HSE06+D3 predicts that strontianite (SrCO₃) (Pnma, No. 62) has a theoretical band gap of 6.50 eV.
r2SCAN gives trigonal HfZnN₂ (P3m1, No. 156) a theoretical band gap of 2.65 eV.
HSE06 predicts that monoclinic GaAg₂BO₄ (Pc, No. 7) has a theoretical band gap of 2.22 eV.
r2SCAN+rVV10 predicts that cubic PtOsSc₂ (Fm3̄m, No. 225) has a theoretical band gap of 0.00 eV.
Measurements on CdAg2SiS4 (Pmn21) find a band gap of 2.56 eV (powder, diffuse reflectance). HSE06 predicts that tetragonal CdAg₂SiS₄ (I4̄, No. 82) has a theoretical band gap of 2.38 eV.
HSE06 gives tetragonal SrBa₄O₅ (I4/m, No. 87) a theoretical band gap of 3.49 eV.
G₀W₀@HSE06 with spin-orbit coupling gives tetragonal BeHg₃Se₄ (I4̄2m, No. 121) (start: HSE06) a theoretical band gap of 0.96 eV.
Experiment gives GaN (P63mc) a band gap of 3.5 eV (wurtzite, 300 K). DD-r2SCANH with spin-orbit coupling gives wurtzite GaN (P6₃mc, No. 186) a theoretical band gap of 3.68 eV.